Calculations on trigonal Pb3Zr2TiO9 (space group P3m1) with M06-SX yield a calculated smallest direct gap of 4.332 eV. With LDA, we obtain for tetragonal Na2GeN2 (space group I4/mmm) a calculated smallest direct gap of 0.590 eV. Calculations on ZrTi2GeO8 (space group I-4) (on the lattice of Hf2ZrGeO8) with PBEsol yield a calculated smallest direct gap of 2.214 eV. Calculations on tetragonal Al7As5Sb2 (space group I-4m2) with LDA yield a calculated smallest direct gap of 0.971 eV. Calculations on trigonal KSrRhF6 (space group P312) (biaxially strained by +0.5% in the (11-20) plane) with HSE06 yield a calculated smallest direct gap of 4.537 eV. Calculations on cubic Ba2CaH6 (space group Fm-3m) with HSE06 yield a calculated smallest direct gap of 3.301 eV, a hole mass (harmonic mean over directions) of 2.247 m_e, a shear modulus (Hill average) of 15.63 GPa, a Young's modulus (Hill average) of 38.96 GPa, an elastic constant C11 of 60.70 GPa and an elastic constant C12 of 8.00 GPa. With HSE06, we obtain for moganite (SiO2) (space group C2/c) (+1% biaxial strain in the (010) plane) a calculated smallest direct gap of 7.891 eV. Experiment gives unstrained SiO2 (P42/mnm) an optical gap of 8.75 eV (single crystal, 290 K, optical absorption threshold). Calculations on monoclinic SnTeS4 (space group P2/m) with HSE06 yield a calculated smallest direct gap of 1.669 eV.